Within SCAN, NbPt3 (P63/mmc) is found to have a volume of 15.2 A^3/atom. In experiments on NbPt3 (P21/m), the volume is 15.35 Å³/atom (diffraction). orthorhombic ZnMgY₂Cs₂Se₆ (Amm2, orthorhombic) was studied in DFT-PBEsol, where its volume equals 29.9 A^3/atom. Within r2SCAN+rVV10, tetragonal TaWCo₆ intermetallic (P4/mmm, tetragonal) is found to have a volume of 11.4 A^3/atom. titanite-type CaGe₂O₅ (C2/c, monoclinic) was studied in DFT (LDA), where its volume equals 11.0 A^3/atom. In experiments on CaGe2O5 (P1), the volume is 11.28 Å³/atom (diffraction). cubic Mg₂SiO₄ (dimagnesium silicate) (Fd3̄m, cubic) (+2% biaxial strain in the (110) plane) was studied in r2SCAN+D4, where its volume equals 9.6 A^3/atom. Experiment gives unstrained Mg2SiO4 (Fd-3m) a volume of 9.36 Å³/atom (diffraction). Within rigid-ion Morse (force field), tetragonal ordered Mg₀.₅Zn₀.₅O (P4/mmm, tetragonal) (-0.5% uniaxial strain along [110]) is found to have a volume of 9.3 A^3/atom. rhombohedral cesium lithium arsenide (CsLi₂As) (R3̄m, rhombohedral) was studied in DFT-PBEsol, where its volume equals 26.5 A^3/atom. Within DFT-PBEsol, orthorhombic Ti₂N₂O (Fmmm, orthorhombic) (remark: doubtful: it relaxed to a cell whose proportions differ from the given one's by over 8%) is found to have a volume of 13.9 A^3/atom. tetragonal LaGe₂NbO₈ (I4̄, tetragonal) was studied in DFT-PBEsol, where its volume equals 11.2 A^3/atom. Within DFT-PBEsol, marcasite FeS2 (Pnnm) is found to have a volume of 13.0 A^3/atom. As measured, it has a volume of 13.61 Å³/atom (diffraction). SrIn5 (P6/mmm) was studied in DFT-PBEsol, where its volume equals 26.7 A^3/atom. Ag2ScF5 (Immm) was studied in optPBE-vdW, where its volume equals 15.3 A^3/atom.